orthorhombic La2Fe5C4 (No. 69)
functional: DFT (r2SCAN)
atomic volume: 11.8 Å3/atom

CuAu6Sn (C2/m)
functional: DFT (r2SCAN)
atomic volume: 17.6 Å3/atom

rhombohedral BaBi2US6 (No. 148)
functional: r2SCAN+rVV10
atomic volume: 31.4 Å3/atom

CsRuIO6 (P312)
functional: DFT (r2SCAN)
atomic volume: 17.8 Å3/atom

trigonal PbCoPtO6 (No. 163)
functional: r2SCAN+U
atomic volume: 11.3 Å3/atom

monoclinic SnIrS (No. 14)
functional: DFT (r2SCAN)
atomic volume: 19.0 Å3/atom

orthorhombic Mg2Ag5Ga4 (No. 71)
functional: DFT (r2SCAN)
atomic volume: 18.7 Å3/atom

orthorhombic ZrZnSb2 (No. 38)
functional: DFT (r2SCAN)
atomic volume: 22.5 Å3/atom

hexagonal Zr3NiAl3Ge2 (No. 189)
functional: DFT (r2SCAN)
atomic volume: 16.9 Å3/atom

CuAg7 (R-3m)
functional: DFT (r2SCAN)
atomic volume: 16.6 Å3/atom

orthorhombic Nb2PdAu (No. 65)
functional: DFT (r2SCAN)
atomic volume: 16.7 Å3/atom

rhombohedral K3Ag3Sb2 (No. 166)
functional: r2SCAN+rVV10
atomic volume: 30.1 Å3/atom

hexagonal VZn15 (No. 187)
functional: DFT (r2SCAN)
atomic volume: 14.2 Å3/atom

triclinic Rb2PuI4Cl2 (No. 2)
functional: r2SCAN+rVV10
atomic volume: 38.9 Å3/atom

Ti3O5 (Cmc21)
functional: r2SCAN+U
atomic volume: 11.8 Å3/atom
observed: Ti3O5 (Cmcm): volume 10.77 Å³/atom (diffraction)

tetragonal CaMnNiP2 (No. 119)
functional: DFT (r2SCAN)
atomic volume: 15.2 Å3/atom

orthorhombic CaNi5Zn7 (No. 44)
functional: DFT (r2SCAN)
atomic volume: 13.5 Å3/atom

orthorhombic YZrPt2 (No. 38)
functional: DFT (r2SCAN)
atomic volume: 20.4 Å3/atom

orthorhombic ScNbFe (No. 38)
functional: DFT (r2SCAN)
atomic volume: 17.4 Å3/atom

trigonal Zr3GeCN (No. 164)
functional: DFT (r2SCAN)
atomic volume: 15.0 Å3/atom

monoclinic CsCu2F7 (No. 15)
functional: DFT (r2SCAN)
atomic volume: 15.4 Å3/atom

tetragonal Sr2Ni3AuSb4 (No. 115)
functional: DFT (r2SCAN)
atomic volume: 21.7 Å3/atom

monoclinic Pd8AuBi2 (No. 12)
functional: DFT (r2SCAN)
atomic volume: 17.1 Å3/atom

orthorhombic CsCdPuSe3 (No. 63)
functional: r2SCAN+rVV10
atomic volume: 32.0 Å3/atom

tetragonal CaScHfPt2 (No. 119)
functional: DFT (r2SCAN)
atomic volume: 22.5 Å3/atom

hexagonal NiO2 (No. 194)
functional: r2SCAN+U+rVV10
atomic volume: 10.6 Å3/atom

orthorhombic Y3PdPt2In2Sn (No. 38)
functional: DFT (r2SCAN)
atomic volume: 21.6 Å3/atom

Ag3RuO3F3 (R3)
functional: DFT (r2SCAN)
atomic volume: 13.3 Å3/atom

trigonal BaRhRuO6 (No. 149)
functional: DFT (r2SCAN)
atomic volume: 14.8 Å3/atom

rhombohedral Ag2Cd(CO3)2 (No. 148)
functional: DFT (r2SCAN)
atomic volume: 12.2 Å3/atom

monoclinic HfMnAu6 (No. 12)
functional: DFT (r2SCAN)
atomic volume: 17.5 Å3/atom

monoclinic Y2RhBi (No. 11)
functional: r2SCAN+rVV10
atomic volume: 25.2 Å3/atom